Calculated properties

ordered Hf0.75Zr0.25O2 (Pmm2), point defect Si(Hf) (site 2 of 2), 1 in 6 by DFT-PBE => cell parameter a 3.518 Å, unit cell dimension b 7.224 Å, cell length c 5.260 Å, mean dopant–neighbour distance over the 4 closest atoms 1.693 Å, relative variation of the volume per atom -1.461 %
zircon-type YVO4, point defect Ti(V), 1 in 6 by DFT-PBEsol => cell parameter a 7.111 Å, cell length c 6.279 Å, mean dopant–neighbour distance over the 4 closest atoms 1.802 Å, relative variation of the volume per atom 1.083 %
lutetium cadmium sulfide (Lu2CdS4) (I41/amd), point defect Hf(Lu), 1 in 8 by DFT-PBEsol => cell parameter a 7.721 Å, cell length c 10.89 Å, mean dopant–neighbour distance over the 6 closest atoms 2.552 Å, relative variation of the volume per atom -1.170 %
NiPS (P213), point defect Br(S), 1 in 8 by DFT-PBE => cell parameter a 5.597 Å, mean dopant–neighbour distance over the 4 closest atoms 2.457 Å, relative variation of the volume per atom 2.497 %
Ru3RhAl4 (Im-3m), Pt substituting for Rh, 1 in 4 by DFT (r2SCAN) => cell parameter a 5.965 Å, mean dopant–neighbour distance over the 8 closest atoms 2.616 Å, relative variation of the volume per atom 0.281 %
MgB2TiO6 (R-3), point defect Bi(Ti), 1 in 4 by DFT-PBEsol => cell parameter a 4.706 Å, cell length c 14.84 Å, mean dopant–neighbour distance over the 6 closest atoms 2.213 Å, relative variation of the volume per atom 4.399 %
monoclinic NbTe2 by DFT-PBEsol => cell parameter a 14.52 Å, unit cell dimension b 3.602 Å, cell length c 9.286 Å, density 7.604 g/cc, mean nearest-neighbour distance 2.733 Å, angle between the a and c axes of the conventional cell 110.1 ° [experiment: a = 19.39, b = 3.642, c = 9.375 Å (distorted 1T (1T') monoclinic, 300 K, X-ray diffraction, on the paper's own axes), density 7.6 g/cm³]
Mg2SnSiN4 (Pc) by DFT-PBEsol => cell parameter a 5.485 Å, unit cell dimension b 6.746 Å, cell length c 5.454 Å, density 4.271 g/cc, mean nearest-neighbour distance 1.901 Å, angle between the a and c axes of the conventional cell 104.3 °
Li3PS4 (Fmm2), point defect Si(P), under -0.75% of biaxial strain in the (110) plane (on the ordered crystal's own axes), 1 in 4 by DFT-PBE => cell parameter a 7.837 Å, unit cell dimension b 8.038 Å, cell length c 10.12 Å, mean dopant–neighbour distance over the 4 closest atoms 2.135 Å, relative variation of the volume per atom 0.577 %
ordered Mg0.5Zn0.5Te (R3m) by DFT-PBEsol => cell parameter a 4.407 Å, cell length c 21.85 Å
B2 CoAl (Pm-3m) by DFT-PBE => cell parameter a 2.851 Å, density 6.155 g/cc, mean nearest-neighbour distance 2.469 Å, shortest nearest-neighbor distance 2.469 Å [experiment: a = 2.864 Å (β, CsCl type), density 6.04 g/cm³ (cubic, theoretical density)]
Sr5CdO6 (Pmmm) by DFT-PBEsol => cell parameter a 3.582 Å, unit cell dimension b 5.085 Å, cell length c 10.68 Å
intermetallic NiCu2Al (P2/m), point defect Au(Cu) (next to 2 Al, 6 Cu and 4 Ni), under +3.6% of biaxial strain in the (010) plane (on the ordered crystal's own axes), 12.5% Au by DFT-PBEsol => cell parameter a 4.321 Å, unit cell dimension b 2.660 Å, cell length c 4.450 Å, mean dopant–neighbour distance over the 12 closest atoms 2.646 Å, relative variation of the volume per atom 2.014 %
NbMoCN (P63mc), point defect P(C), 1 in 8 by DFT-PBE => cell parameter a 2.951 Å, cell length c 11.65 Å, mean dopant–neighbour distance over the 6 closest atoms 2.342 Å, relative variation of the volume per atom 2.556 %
BN, 2D slab by DFT-PBEsol => cell parameter a 2.505 Å, mean nearest-neighbour distance 1.446 Å, out-of-plane distance between the outermost atoms 0.000 Å, mean separation ⟨d⟩ between nitrogen and its 3 closest neighbors 1.446 Å
Sn6Ge3Si5 (P1), Mg substituting for Sn (site 5 of 6), 1 in 12 by DFT (r2SCAN) => cell parameter a 4.053 Å, unit cell dimension b 9.663 Å, cell length c 10.33 Å, mean dopant–neighbour distance over the 4 closest atoms 2.738 Å, relative variation of the volume per atom -1.028 %
ordered Hg0.5Cd0.5S0.5Te0.5 (P-4m2) by DFT (r2SCAN) => cell parameter a 4.425 Å, cell length c 12.38 Å
ordered In0.75Ga0.25P0.25Sb0.75 (Pmm2), point defect Sn(Ga), 1 in 4 by DFT-PBEsol => cell parameter a 4.444 Å, unit cell dimension b 4.472 Å, cell length c 12.57 Å, mean dopant–neighbour distance over the 4 closest atoms 2.844 Å, relative variation of the volume per atom 1.989 %
ferroelectric LiNbO3, point defect Zr(Nb), 1 in 8 by DFT (LDA) => cell parameter a 5.087 Å, cell length c 13.77 Å, mean dopant–neighbour distance over the 6 closest atoms 2.069 Å, relative variation of the volume per atom 1.168 %
ordered AlP0.5As0.5 (R3m), point defect S(P), 1 in 7 by DFT-PBEsol => cell parameter a 3.933 Å, cell length c 19.28 Å, mean dopant–neighbour distance over the 4 closest atoms 2.448 Å, relative variation of the volume per atom -0.595 %
ordered Ge0.75Si0.25 (R3m) by DFT-PBEsol => cell parameter a 3.974 Å, cell length c 19.47 Å
Si2CGe (P3m1) by DFT-PBEsol => cell parameter a 3.416 Å, cell length c 5.968 Å
magnesium zinc oxide (Mg2ZnO3) (I4/mmm), point defect N(O) (next to 2 Mg and 4 Zn), under +0.75% of biaxial strain in the (001) plane, 6.67% N by DFT-PBEsol => cell parameter a 3.019 Å, cell length c 12.67 Å, mean dopant–neighbour distance over the 6 closest atoms 2.094 Å, relative variation of the volume per atom 0.564 %
ordered Zr0.5Hf0.5N (P4/mmm) by DFT-PBEsol => cell parameter a 3.199 Å, cell length c 4.519 Å, density 10.69 g/cc, mean nearest-neighbour distance 2.259 Å, mean separation ⟨d⟩ between nitrogen and its 6 closest neighbors 2.261 Å